DFT results

r²SCAN predicts that an isolated sheet of Ga2TeSe (remark: doubtful) has an ionization energy of 5.8 eV.
GFN1-xTB (tight binding) gives Ti5NbN6 [P-3m1] (+0.75% uniaxial strain along [1-100]) a volume per atom of 9 Å^3/atom.
rev-vdW-DF2 gives Hf3S2Se2Te2 [C2/m] a cell length a of 14.40 angstrom, a unit-cell edge length b of 3.760 angstrom, a lattice constant c of 9.373 angstrom, a density ρ of 7.021 g/cm3, a mean nearest-neighbour distance of 2.648 angstrom and an interaxial angle β in the conventional cell of 109.3 deg.
PBEsol predicts that ScInAg2O4 [P-3m1] ((0001) in-plane biaxial strain of +2%, no out-of-plane cell relaxation) has an energy difference ΔE with respect to the unstrained lattice of 8.103 meV/atom and an average in-plane stress (tensile positive) of 4.816 GPa.
PBE gives Sn2GeSi [Pmm2] (+1.5% biaxial strain in the (100) plane) a calculated energy gap of 0.0 eV.
PET-OMat-S (machine-learned potential) gives an isolated sheet of NbTaIn2P4Br4 an enthalpy of formation of -0.4 eV/atom.
LDA gives AlGaSe3 [R-3] a Voigt–Reuss–Hill shear modulus of 29.85 GPa, a Hill Young's modulus EH of 79.67 GPa, a C11 of 135.1 GPa, a C12 of 63.17 GPa, a C13 of 47.48 GPa and a C33 of 136.8 GPa.
LDA gives Ge2SiC [Cm] (remark: doubtful: the k-mesh, or the interpolation on it, may be too coarse) a DOS near EF (about ±0.2 eV) of 0.327 states/eV per atom.
r²SCAN gives Co8Si3Ge [Pm] (in the ferromagnetic phase) a DOS near EF (about ±0.4 eV) of 0.634 states/eV per atom, a degree of spin polarisation around EF of -35.01 % and a largest single-site spin moment (m_max) of 1.105 μB.
PBE gives GeSi2N4 [Pm] (+1.5% shear, axes [010] and [100]) a mean nearest-neighbour distance of 1.763 angstrom, a smallest first-neighbour distance of nitrogen of 1.727 angstrom and a largest N–ligand distance in the first coordination shell of 1.849 angstrom.
In the lab, unstrained TiO2 (anatase, I41/amd) shows a hole mass of 0.8 m_e. GFN1-xTB (tight binding) predicts that TiO2 [Fd-3m] (-1.2% biaxial strain in the (001) plane) (remark: doubtful) has a harmonic average of the effective mass of holes over crystal directions of 2.254 mₑ.
PBE gives Sn2W [P6422] a Voigt–Reuss–Hill shear modulus of 65.89 GPa, a Hill Young's modulus EH of 169.1 GPa, a C11 of 214.6 GPa, a C12 of 70.11 GPa, a C13 of 91.16 GPa and a C33 of 243.9 GPa.
Measurements on Pd (Fm-3m) find a shear modulus of 43 GPa (polycrystal). Measurements on Pd (fcc, Fm-3m) find a Young's modulus of 124 GPa. EAM (force field) predicts that hcp Pd [P63/mmc] has a Voigt–Reuss–Hill shear modulus of 50.12 GPa, a Hill Young's modulus EH of 138.5 GPa, a C11 of 277.9 GPa, a C12 of 172.9 GPa, a C13 of 136.4 GPa and a C33 of 304.1 GPa.
PBE predicts that NiFe2V [R-3m] has a largest single-site spin moment (m_max) of 1.830 μB.
PBEsol+U predicts that Ti2CaBaO6 [P4mm] ((001) plane strained biaxially by +2%) has a calculated energy gap of 2.3 eV.
Experimentally, Rb2Pd3Se4 (Fddd) has a = 11.076 Å (Guinier X-ray powder diffraction, on the paper's own axes). PBEsol predicts that Rb2Pd3Se4 [Fddd] (+0.75% biaxial strain in the (001) plane) has a cell length a of 6.396 angstrom, a unit-cell edge length b of 11.16 angstrom, a lattice constant c of 26.72 angstrom, a density ρ of 5.613 g/cm3, a mean nearest-neighbour distance of 2.707 angstrom and a smallest first-neighbour distance of selenium of 2.455 angstrom.
PBE gives AlGa2Sb3 [P3m1] (P3m1 site ordering, fraction of unlike pairs = 17%) an enthalpy of formation of -0.1 eV/atom.
vdW-DF2 gives ZrSrO3 [Cm] (fixed CaZrO3 cell) a me* of 1.24 mₑ.
HSEsol predicts that CaSr2O3 [P-3m1] ((0001) plane strained biaxially by -2.4%) has a calculated smallest direct gap of 4.926 eV.
Experiment gives unstrained Ag2Se (P212121) a volume of 19.80 Å³/atom (diffraction). r²SCAN gives Ag2Se [P212121] ((001) plane strained biaxially by -0.75%) a volume per atom of 20 Å^3/atom.
Experiment gives NaCl (Fm-3m) a band gap of 9.0 eV. HSE06@PBE predicts that B2 NaCl [Pm-3m] has a calculated smallest direct gap of 5.734 eV.
PBE gives an isolated sheet of GaP a frequency of the lowest Γ-point optical mode (negative values denote imaginary frequencies) of -92.13 cm-1.
r²SCAN predicts that BiNa2SbO6 [R3] ((0001) plane strained biaxially by -0.5%) has a me* of 0.46 mₑ.
GFN1-xTB (tight binding) gives AlGa3N4 [P-43m] a volume per atom of 13 Å^3/atom.
PET-OMAD-S (machine-learned potential) gives Au2Sc [I4/mmm] a volume per atom of 18 Å^3/atom.
PBEsol predicts that Ca3Ti2SnO9 [P4/mmm] (on the lattice of Pb3Ti2SnO9) has a mean nearest-neighbour distance of 2.117 angstrom and an average of the 12 shortest interatomic distances from the Ca site of 2.811 angstrom.
HSE06 predicts that a sheet of GeSe has a CBM depth below vacuum of 3.2 eV.
PBE+U predicts that NiMnTlF6 [Imma] has a largest single-site spin moment (m_max) of 3.840 μB.
Experiment gives unstrained Zr2CSn (211 MAX phase, P63/mmc) a = 3.358, c = 14.57 Å. Experiment gives unstrained Zr2CSn (P63/mmc) a density of 7.16 g/cm³. r²SCAN predicts that Zr2CSn MAX phase (+0.8% axial strain in the [11-20] direction) has a lattice constant c of 14.60 angstrom, a density ρ of 7.157 g/cm3, a mean nearest-neighbour distance of 2.509 angstrom, a smallest first-neighbour distance of zirconium of 2.311 angstrom, a largest Zr–ligand distance in the first coordination shell of 2.322 angstrom and an average Poisson strain of -0.193 %.
As measured, Co (Fm-3m) has a volume of 11.13 Å³/atom (291 K, diffraction). LDA predicts that beta-Co (remark: doubtful) has a volume per atom of 10 Å^3/atom.
PBEsol predicts that CuScOTe [Pmm2] has an enthalpy of formation of -1.4 eV/atom.
GFN1-xTB (tight binding) gives Sn3Si5 [Cmm2] (-2% axial strain in the [100] direction) an energy difference ΔE with respect to the unstrained lattice of 3.250 meV/atom and a uniaxial stress (tension positive) of -1.572 GPa.